Computed values

monoclinic manganese pyrovanadate (Mn<sub>2</sub>V<sub>2</sub>O<sub>7</sub>) in C2/m, No. 12 was studied in PBEsol+U, where its largest spin moment on one atom equals 4.286 μB. Measurements on Mn2V2O7 (alpha, triclinic, P-1) find an ordered moment of 5.19 μB (single crystal, for Mn, 4 K, single-crystal neutron diffraction refinement).
Within PBEsol, 1T-Li<sub>2</sub>MnO<sub>2</sub> (0001) (film 15.7 angstroms in thickness) is found to have a largest spin moment on one atom of 4.419 μB.
A sheet of NiO8Cl2 in R-3 (1 layer) was studied in rev-vdW-DF2, where its largest spin moment on one atom equals 1.583 μB.
Within r2SCAN, tetragonal Hg<sub>2</sub>MnS<sub>3</sub> in I-4m2, No. 119 is found to have a largest spin moment on one atom of 4.029 μB.